Computed values

Task: estimate the DFT-PBEsol result for RuNiAl2 (P4/mmm, No. 123) (+1% equibiaxial strain in (100)).
Answer: calculated band gap 0.00 eV

Q: What does HSE12s give for WGe2 (I4/mmm, No. 139)?
A: The electronic density of states near the Fermi level (within about 0.2 eV) is 0.109 states/eV per atom.

Task: estimate the SCAN+rVV10 result for Sc4BAs2 (I4/mmm, No. 139) (keeping the Sc4BSb2 lattice).
Answer: calculated band gap 0.00 eV

Q: What does PET-OMat-S (machine-learned potential) give for V4CoSe8 (C2/m, No. 12)?
A: The cell volume per atom is 18.5 Å³/atom.

Q: What does DFT-HSE06 give for Hf3Al (Pm-3n, No. 223) (keeping the Nb3Al lattice)?
A: The calculated band gap is 0.00 eV.

Task: estimate the MACE-MPA-0+D3(BJ) (machine-learned potential) result for HfPtSe4 (P1).
Answer: cell volume per atom 22.9 Å³/atom

Q: What does DFT-r2SCAN give for SrFeSn3 (I4mm, No. 107)?
A: The formation energy is -0.20 eV/atom.

Q: What does r²SCAN+rVV10 give for Sn2ZrS3Te3 (P3m1, No. 156) (uniaxial [11-20] strain of -0.8%)?
A: The lattice parameter a is 3.863 angstrom, the unit-cell edge length c is 19.20 angstrom, the ρ_calc is 5.435 g/cm3, the mean nearest-neighbor separation is 2.733 angstrom, the shortest Sn–neighbor distance in the first coordination shell is 2.622 angstrom and the d_max from Sn to its first coordination shell is 2.900 angstrom.

Task: estimate the DFT-PBEsol result for Cs3K3Bi2 (P3m1, No. 156).
Answer: electronic density of states near the Fermi level (within about 0.2 eV) 0.597 states/eV per atom

Q: What does DFT (LDA) give for SrMgSn2Se4 (Cmmm, No. 65)?
A: The cell volume per atom is 24.9 Å³/atom.

Q: What does rSCAN give for ScAsO4 (P21/c, No. 14)?
A: The reciprocal of the direction-averaged inverse hole effective mass is 2.062 m₀.

Task: estimate the DFT-PBEsol result for Ti2Mn2Pd2AlGe (P-4m2, No. 115).
Answer: electronic density of states near the Fermi level (within about 0.2 eV) 0.697 states/eV per atom

Q: What does DFT-r2SCAN give for Ti2Bi (I4/mmm, No. 139) (P = 2 GPa)?
A: The lattice parameter a is 4.090 angstrom, the unit-cell edge length c is 14.33 angstrom, the ρ_calc is 8.441 g/cm3, the mean nearest-neighbor separation is 2.880 angstrom, the shortest Ti–neighbor distance in the first coordination shell is 2.874 angstrom and the d_max from Ti to its first coordination shell is 2.991 angstrom.

Task: estimate the DFT-PBEsol result for AlTa2W5 (Pm, No. 6).
Answer: cell volume per atom 16.0 Å³/atom

Task: estimate the MACE-MPA-0 (machine-learned potential) result for Rh5Ni3 (Cmmm).
Answer: bulk modulus B 232 GPa

Q: What does DD-RSH-CAM give for KSrP (P4/nmm)?
A: The photon energy at which the absorption coefficient reaches 10 μm⁻¹ is 2.817 eV, the reflectance at 589 nm is 19.12 %, the 589 nm refractive index is 2.554, the imaginary part of the refractive index at 589 nm is 0.000, the 193 nm refractive index is 1.035 and the imaginary part of the refractive index at 193 nm is 1.385.

Task: estimate the HSEsol result for BaSr2CaMg4Co4Sn8 (I4/mmm, No. 139).
Answer: calculated band gap 0.00 eV

Task: estimate the DFT-PBEsol result for TiNbF6 (Fm-3m, No. 225) (remark: doubtful: a missing or small moment may come from starting with too little spin, or none).
Answer: total magnetic moment per atom 0.05 μB/atom

Q: What does DFT-PBEsol give for Cs2KYBr6 (Fm-3m, No. 225) (+3.6% equibiaxial strain in (001))?
A: The total energy per atom referenced to zero strain is 10.21 meV per atom and the average in-plane stress (tensile positive) is 1.100 GPa.

Q: What does vdW-DF2 give for C14H9I (Pnma)?
A: The reciprocal of the direction-averaged inverse hole effective mass is 3.256 m₀.

Q: What does DFT-PBEsol give for Zr2WAl (P4/mmm, No. 123) (keeping the Ti2WAl lattice)?
A: The elastic-constant Debye temperature T_D is 384.2 K.

Q: What does DFT-PBEsol give for BaMoSe4 (I41/a, No. 88)?
A: The cell volume per atom is 30.7 Å³/atom.

Task: estimate the DFT-PBEsol result for V3HgN2 (P63/mmc, No. 194).
Answer: cell volume per atom 11.2 Å³/atom

Q: What does DFT-PBEsol give for YMn2C2 (I4/mmm, No. 139) (keeping the YMn2B2 lattice)?
A: The total magnetic moment per atom is 0.29 μB/atom.

Q: What does DFT-HSE06 give for MnCoHfSi2 (I-4m2, No. 119) (remark: doubtful: it includes the strain energy of another functional's geometry)?
A: The formation energy is -0.21 eV/atom.

Task: estimate the DFT-PBEsol result for Sn2Ge5Se7 (R-3m, No. 166).
Answer: calculated band gap 0.00 eV

Q: What does PET-OMat-S+D3(BJ) (machine-learned potential) give for C6H4ClNO2 (P1, No. 1) (P = 2 GPa)?
A: The cell volume per atom is 9.8 Å³/atom.
Experiment gives C6H4ClNO2 (P1) at ambient pressure a volume of 11.08 Å³/atom (90 K, diffraction).

Q: What does PET-OMat-S (machine-learned potential) give for LaMo2SiGeC (P4mm) (remark: without LO-TO splitting)?
A: The top zone-centre optical mode is 500 cm^-1.

Q: What does DFT (LDA) give for MnInAl2 (I4/mmm, No. 139)?
A: The cell volume per atom is 15.0 Å³/atom.

Q: What does WC give for SiO2 (P212121, No. 19) (+1% equibiaxial strain in (001))?
A: The calculated band gap is 6.24 eV.
In experiments on unstrained SiO2 (phase not stated), the band gap is 9.0 eV (300 K).

Q: What does DFT-r2SCAN give for MgIn2SiN4 (I-42m, No. 121) ((001) in-plane biaxial strain of +2.4%, no out-of-plane cell relaxation)?
A: The CBM effective mass is 0.19 m₀.

Q: What does DFT-r2SCAN give for V4Pd5Pt3 (C2, No. 5) ((001) in-plane biaxial strain of +4.5%, no out-of-plane cell relaxation)?
A: The electronic density of states near the Fermi level (within about 0.4 eV) is 0.862 states/eV per atom and the average in-plane stress (tensile positive) is 17.16 GPa.